## orthorhombic Ni₃Pd₅ [No. 35]
PBE results
V/N: 13.8 Å^3/atom

## MgSe2O5 [C2/c]
SevenNet-l3i5 (machine-learned potential) results
compression modulus: 38 GPa

## hcp tantalum
PET-OMAD-S (machine-learned potential) results
V/N: 18.1 Å^3/atom
experimental value: Ta (P-421m): volume 18.44 Å³/atom (295 K, diffraction)

## rhombohedral Zr₄CaO₈ [No. 166]
SevenNet-0 (machine-learned potential) results
remark: without LO-TO splitting
highest optical phonon frequency at Γ: 434 cm⁻¹

## monoclinic In₄ScYN₆ [No. 8]
mBJ results
remark: doubtful
hole effective mass mh* harmonically averaged over directions: 2.109 m_e

## orthorhombic magnesium germanium nitride [No. 33], (001) plane strained biaxially by +3%, remaining dimensions unchanged
vdW-DF-cx results
hole effective mass mh* harmonically averaged over directions: 0.518 m_e

## tetragonal AuMn₃La₂Si₄ [No. 115]
LDA results
remark: doubtful
average DOS within approximately ±0.2 eV of the Fermi level: 0.918 states/eV per atom

## tetragonal CdSnSeTe [No. 123]
PET-OMAD-S (machine-learned potential) results
V/N: 26.6 Å^3/atom